Simulation summary

- Co$_2$MnNi in No. 25: SevenNet-0 (machine-learned potential) enthalpy of formation 0.0 eV per atom
- Cl$_4$Zr in No. 13: PBE+D3(BJ) enthalpy of formation -2.0 eV per atom; vs measured: formation enthalpy = -230 kcal/mol, or -1.99 eV/atom (298 K)
- TiNbO4 in I-4m2: r2SCAN+rVV10 (remark: doubtful: it includes the strain energy of another functional's geometry) enthalpy of formation -3.1 eV per atom
- C$_3$Hf$_2$NTi$_2$ in No. 160: DFT (PBE) (remark: doubtful: it includes the strain energy of another functional's geometry) enthalpy of formation -1.2 eV per atom
- Sb8Te5S7 in Pm: r2SCAN+rVV10 (remark: doubtful: it includes the strain energy of another functional's geometry) enthalpy of formation -0.2 eV per atom
- Ni$_2$P in No. 189: DFT (PBE) enthalpy of formation -0.5 eV per atom; vs measured: formation enthalpy = -184.9 kJ/mol (hexagonal, 298 K)
- LiBiCl4 in C2/m: PET-OMAD-S+D3(BJ) (machine-learned potential) enthalpy of formation -1.4 eV per atom
- ordered InTe$_{0.5}$Se$_{0.5}$ in No. 8: rev-vdW-DF2 enthalpy of formation -0.4 eV per atom
- AuHf$_2$ in No. 139: PW91 (remark: doubtful: it includes the strain energy of another functional's geometry) enthalpy of formation -0.4 eV per atom
- Al$_6$As$_2$PSb$_3$ in No. 6: PET-OMat-S (machine-learned potential) enthalpy of formation -0.3 eV per atom
- ordered Zr$_{0.5}$Ti$_{0.5}$O$_2$ in No. 51: DFT (PBE) (remark: doubtful: it includes the strain energy of another functional's geometry) enthalpy of formation -3.2 eV per atom; vs measured: ZrTiO4 (alloy, Pbcn): formation enthalpy = -2024 kJ/mol (298.15 K, oxide-melt solution calorimetry)
- S$_4$TaW in No. 187: optB88-vdW (remark: doubtful: it includes the strain energy of another functional's geometry) enthalpy of formation -1.1 eV per atom